According to MACE-MPA-0 (machine-learned potential), a sheet of Fe2AsI (space group P4mm) (1 layer) (remark: doubtful: it includes the strain energy of another functional's geometry) has a heat of formation of 0.17 eV per atom.

According to RPBE+D3, a (110) slab of AlCu (space group #123) (film thickness 8.2 Å) (remark: doubtful: it includes the strain energy of another functional's geometry) has an E$_{surf}$ of 1.60 J m⁻².

At the r2SCAN level, a (100) slab of PdCoGe (space group #129) (film thickness 3.6 Å) shows a magnetization M of 0.55 μB/atom.

At the SevenNet-0 (machine-learned potential) level, a (11$\bar{2}$0) slab of GaInPSb (space group #156) (film thickness 8.4 Å) shows an E$_{surf}$ of 0.24 J m⁻².

At the PBEsol level, a (100) thin film of ordered Ba$_{0.8}$Sr$_{0.2}$ (t$_{film}$ ≈ 11 Å, surface ∥ parent {210}_cubic, outermost Ba → Cs) shows an E$_{vac}$ − E$_F$ of 2.11 eV.

At the PW91 level, a (110) slab of HfNF (space group #216) (film thickness 16.3 Å) shows an ionization energy of 4.97 eV.

According to PBEsol, a (11$\bar{2}$0) slab of ordered Al$_{0.5}$Ga$_{0.5}$N (space group #156) (film thickness 6.3 Å) has an E$_{surf}$ of 2.11 J m⁻².

At the r2SCAN+D3(BJ) level, a neutral vacancy on the Li sublattice (VLi) in NaCl-type lithium bromide (Br-rich case, periodic cell with 54 atoms) (remark: doubtful: it includes the strain energy of another functional's geometry) shows an E$_{form}$ of 0.79 eV.

According to PBEsol, a (11$\bar{2}$0) slab of silver indium sulfide (space group #156) (film thickness 6.1 Å) has a conduction band minimum below the vacuum level of 4.60 eV.

At the r2SCAN level, a (10$\bar{1}$0) slab of ordered In$_{0.5}$Al$_{0.5}$As (space group #164) (film thickness 10.0 Å) shows a density of states within about 0.2 eV of the Fermi energy of 0.429 states/eV per atom.

According to PBEsol, Al$_4$Co$_3$Ru (space group #123) has a mean atomic volume of 11.9 A^3/atom.

According to r2SCAN, GaAlS3 (space group Cc) has a mean atomic volume of 21.9 A^3/atom.

According to PBE, a neutral vacancy on the Sc sublattice (VSc) (site 2 of 2) in InSc$_6$YN$_8$ (space group #65) (pure-element reservoirs, 32-atom supercell) has an E$_{form}$ of 9.22 eV.

At the r2SCAN level, Ge-site In (InGe) (site 5 of 5) in germanium carbide (space group #8) (1 in every 15 substituted) shows a unit cell dimension a of 5.630 Å, a lattice parameter b of 3.252 Å, a lattice constant c of 13.46 Å, an average distance from the dopant site to its 4 nearest neighbors of 2.171 Å and a relative change in mean atomic volume of 2.355 %.

At the MACE-MPA-0 (machine-learned potential) level, ZnCd$_2$O$_3$ (space group #12) shows a heat of formation of -1.21 eV per atom.

According to HSE06, neutral interstitial O ($\mathrm{O_{i}}$) in molybdenum trioxide (space group #52) (32 atoms per supercell) has a calculated widest DOS gap near the Fermi level E$_F$ of 2.672 eV and a calculated E$_{gap}$ (HOMO-LUMO) of 2.672 eV. Experimentally, undoped MoO3 (Pnma) has a band gap of 2.8 eV (powder, diffuse reflectance).